| Formula | Space group | Functional | Remark | E_form [eV atom⁻¹] | experimental value |
|---|---|---|---|---|---|
| Hf2VSe3Te3 | P3m1 | SevenNet-l3i5 (machine-learned potential) | doubtful: it includes the strain energy of another functional's geometry | -0.9 | - |
| RbTlIn2Cl4 | P2/m | DFT-r2SCAN | - | -1.3 | - |
| rock-salt GaN | Fm-3m | PET-OMAD-S (machine-learned potential) | - | -0.2 | GaN (P63mc): formation enthalpy -100 kJ/mol |
| Ni3PdPt4Pb4 | I4mm | PET-OMat-S (machine-learned potential) | - | 0.0 | - |
| Nb2W3S2Se8 | P3m1 | DFT (LDA) | doubtful: it includes the strain energy of another functional's geometry | -0.6 | - |
| BaBi2In2O7 | R32 | DFT-r2SCAN | - | -1.7 | - |
| CaPdPO6 | P312 | r2SCAN+rVV10 | - | -1.8 | - |
| LiNCO | R-3 | DFT-PBEsol | - | -0.2 | - |
| InGa2B3As6 | P3m1 | AM05 | - | 0.1 | - |
| As3Al2N3P2 | Cm | DFT-r2SCAN | - | -0.1 | - |
| BaMg6Ag4 | P-6m2 | r2SCAN+D4 | doubtful: it includes the strain energy of another functional's geometry | -0.1 | - |
| Tl2AlF6 | C2/m | DFT-r2SCAN | - | -2.8 | - |
| Li2PbF6 (lithium hexafluoroplumbate) | P321 | SCAN | doubtful: it includes the strain energy of another functional's geometry | -2.6 | - |
| Ti2MoRh | Pm-3m | DFT-PBEsol | - | -0.5 | - |
| BaLaTi2O5 | P4/mmm | SCAN | doubtful: it includes the strain energy of another functional's geometry | -3.3 | - |
| Ta2IrGe2 | P4/mbm | DFT-r2SCAN | - | -0.2 | - |
| W2CoPtNi2 | P4mm | RPA@PBEsol | doubtful: it includes the strain energy of another functional's geometry | 0.0 | - |
| Pt7AlGe2 | I4/mmm | BEEF-vdW | - | -0.5 | - |
| Cd2CoC10N4O8H14Cl4 | P-1 | r2SCAN+rVV10 | - | -0.7 | - |
| NiCu2 | Cmcm | DFT (LDA) | - | 0.0 | - |
| AgCu3Al3 | I4mm | DFT-r2SCAN | doubtful: it includes the strain energy of another functional's geometry | -0.1 | - |
| RuGa2Al6 | P-62m | DFT-PBEsol | - | -0.2 | - |
| VMo5Sn2 | P-4m2 | r2SCAN+rVV10 | doubtful: it includes the strain energy of another functional's geometry | 0.0 | - |
| ZrTa2Al4 | I4/mmm | SG4 | - | -0.4 | - |
| ZnAu2Ga | P63/mmc | DFT-PBEsol | - | -0.2 | - |
| Co2CuIn | P4/mmm | DFT-r2SCAN | - | 0.2 | - |
| TaNbW2C3 | R3m | DFT-r2SCAN | - | -0.2 | - |
| Mg2HfTiN4 | P1 | DFT-HSE06 | - | -1.5 | - |
| GeSi3 | Pmmn | DFT-r2SCAN | - | 0.0 | - |
| HgGe2O5 | P-1 | PBEsol+D3(BJ) | doubtful: it includes the strain energy of another functional's geometry | -1.4 | - |
| BaZrGeO5 | C2/c | MACE-MPA-0 (machine-learned potential) | - | -2.8 | - |
| Ni5Pd | P4/mmm | DFT-HSE06 | - | 0.0 | - |